Computed values

MoZrSnSe6 (R3) by r2SCAN+rVV10 → mean atomic volume 25 A^3/atom
Y3Rh2Ag (P4/mmm) by PBEsol → basal-plane ρλ 11.71 10⁻¹⁶ Ω m², (ρλ)_c 15.76 10⁻¹⁶ Ω m², VRH Poisson's ratio 0.372, isotropic aggregate VP 4.135 km/s, polycrystalline transverse sound velocity 1.864 km/s, elastic-constant Debye temperature TD 228.3 K
LaRhGa3 (Fmm2) by PBEsol → N(E) within ~0.4 eV of EF 0.581 states/eV per atom, ω_max(Γ) of the simulation cell 253.1 cm⁻¹
MnFe5P (P4/mmm) by r²SCAN (remark: doubtful: it relaxed to a cell whose proportions differ from the given one's by over 8%) → mean atomic volume 13 A^3/atom
Ga2AlNAs2 (Cm) by PBEsol → elastic-constant Debye temperature TD 398.7 K
TeO2 (Ima2) by N12 → calculated VBM–CBM gap 2.9 eV [experiment: TeO2 (P41212): band gap = 3.58 eV (powder, 295 K, diffuse reflectance)]
IrPtGeSi (Pmn21) by optB86b-vdW → ΔEf -0.6 eV atom⁻¹
ZrHfC2 (R3m) by rev-vdW-DF2 → calculated VBM–CBM gap 0.4 eV